Computed values

ordered AlTe$_{0.5}$Se$_{0.25}$S$_{0.25}$ (P3m1, #156) was studied in PBE+D3(BJ), where its elastic constant C13 equals 11.78 GPa, its elastic constant C33 equals 33.68 GPa, its elastic constant C44 equals 9.64 GPa and its Poisson's ratio (Hill average) equals 0.250.
Within PET-OMat-S+D3(BJ) (machine-learned potential), YBi2O4Cl (P4/mmm) (+1.5% biaxial strain in the (110) plane) is found to have a volume of 17.0 Å³/atom. Experimentally, unstrained YBi2O4Cl (P4/mmm) has a volume of 16.46 Å³/atom (diffraction).
Within rev-vdW-DF2, ZrPtS2Se2 (P3m1) is found to have a formation energy of -0.96 eV/atom.
InGaSnO5 (P2/m) was studied in PBEsol, where its mean electron effective mass equals 0.19 m_e.
Within PET-OMat-S (machine-learned potential), Mn$_{4}$HfSc (F$\bar{4}$3m, #216) is found to have a shear modulus (Hill average) of 18.55 GPa, a Young's modulus (Hill average) of 53.19 GPa, an elastic constant C11 of 179.0 GPa, an elastic constant C12 of 110.5 GPa and an elastic constant C44 of 12.00 GPa.
Ta$_{5}$CN$_{4}$ (R$\bar{3}$m, #166) (at a pressure of 3 GPa) was studied in PBE, where its density of states within about 0.2 eV of the Fermi level equals 0.372 states/eV per atom.
Mo3InTe3 (P63/m) (-3% biaxial strain in the (0001) plane) was studied in r2SCAN, where its volume equals 24.9 Å³/atom.
Within r2SCAN, ordered Cd$_{0.75}$Zn$_{0.25}$S (Cm, #8) (uniaxial [100] strain of -1.2%) is found to have a mean electron effective mass of 0.17 m_e.
antifluorite Na2S (Fm-3m) was studied in PBEsol+D3(BJ), where its volume equals 21.6 Å³/atom. When it is measured, the volume is 23.39 Å³/atom (diffraction).
ScAl2N3 (P3m1) was studied in GW (G0W0@LDA), where its theoretical band gap equals 4.10 eV.
Within WC, L12 Pd$_{3}$Ti (at the lattice parameters of TiZn$_{3}$) (remark: without LO-TO splitting) is found to have a highest zone-center phonon frequency of 225 cm-1.
Within EAM (force field), TiW6 (Fmmm) (remark: without LO-TO splitting) is found to have a highest zone-center phonon frequency of 272 cm-1.
Within r2SCAN, MnKRb$_{2}$F$_{6}$ (I4/mmm, #139) is found to have a largest spin moment on one atom of 3.730 μB.
Within PBEsol, WFeN$_{2}$ (P$\bar{6}$m2, #187) ([11$\bar{2}$0]–[0001] shear strain: +1.5%) is found to have a mean distance to the nearest neighbour of 2.096 Å, a shortest distance from N to its first shell of neighbours of 2.093 Å and a longest distance from N to its first shell of neighbours of 2.143 Å.
ordered WS$_{1.5}$Te$_{0.5}$ (Pmc2$_{1}$, #26) was studied in LDA (remark: doubtful: it includes the strain energy of another functional's geometry), where its formation energy equals -0.77 eV/atom.
LaSi$_{2}$ (lanthanum disilicide) (I4/mmm, #139) was studied in PBE, where its density of states within about 0.2 eV of the Fermi level equals 0.479 states/eV per atom and its mean Fermi velocity equals 6.437 10⁵ m/s.